First-principles data

Crystal	Symmetry	System	Theory	Remark	Result	observed
C3H5NO2	P-1	-	DD-r²SCANH	-	computed band gap 9.3 eV	-
CuMoF6	R-3	-	DFT (PBEsol)	-	volume 13 Å³ per atom	-
Al4P3Bi	I-42m	-	r2SCAN meta-GGA	-	elastic constant C33 115.5 GPa; elastic constant C44 57.33 GPa; Poisson's ratio (Hill average) 0.257; longitudinal speed of sound in a polycrystal 6.033 km/s; transverse speed of sound in a polycrystal 3.451 km/s; elastic Debye temperature 402.4 K	-
Ti7W5	Cmmm	+1.5% (001) biaxial strain	EAM (force field)	-	energy relative to the unstrained cell 5.468 meV/atom; mean in-plane stress, positive in tension 3.425 GPa	-
Sc3Mn2PtGe3	Amm2	moments aligned ferromagnetically	vdW-DF2	-	density of states within about 0.2 eV of the Fermi level 0.816 states/eV per atom; spin polarisation near the Fermi level -29.42 %; largest spin moment on one atom 2.530 μB	-
defect chalcopyrite HgGa2Se4	I-4	ε_[001] = +1%, uniaxial	DFT-LDA	-	computed band gap 0.8 eV	unstrained HgGa2Se4 (I-4): band gap = 1.95 eV
Cd2Hg3Se5	R3m	-	BEEF-vdW	-	volume 31 Å³ per atom	-
Pb3HgZnS5	R3m	-	HSE06 hybrid DFT	-	formation energy -0.4 eV per atom	-
Li2SrGeS3Se	Cm	-	r2SCAN meta-GGA	-	volume 22 Å³ per atom	-
C4H6N6O3	C2/c	at 3 GPa	HSE06+D3	-	lattice constant a 12.33 Å; lattice constant b 8.832 Å; lattice constant c 6.509 Å; density 1.950 g/cm³; mean distance to the nearest neighbour 1.144 Å; shortest distance from C to its first shell of neighbours 1.288 Å	C4H6N6O3 (C2/c): a = 12.844, b = 8.919, c = 6.988 Å (100 K, X-ray diffraction, on the paper's own axes)
Cr2TaNbC4	P2/m	-	optPBE-vdW	-	density of states within about 0.4 eV of the Fermi level 0.557 states/eV per atom; spin polarisation near the Fermi level 34.47 %; largest spin moment on one atom 1.895 μB	-
MnFe4Al3	P4/mmm	ε_[001] = -2%, uniaxial	DFT (PBEsol)	-	largest spin moment on one atom 1.767 μB; energy relative to the unstrained cell 3.096 meV/atom; uniaxial stress, positive in tension -4.389 GPa	-
TaNbInC	P-3m1	-	r²SCAN+SOC	-	volume 16 Å³ per atom	-
Sr2In6Cd	P-3m1	-	r2SCAN meta-GGA	-	formation energy -0.4 eV per atom	-
RhSi2	Fm-3m	-	DFT (PBEsol)	without LO-TO splitting	highest zone-center phonon frequency 292 cm⁻¹	-
Sr2HfIrO6	C2/m	at 10 GPa	r2SCAN meta-GGA	-	computed band gap 0.0 eV	-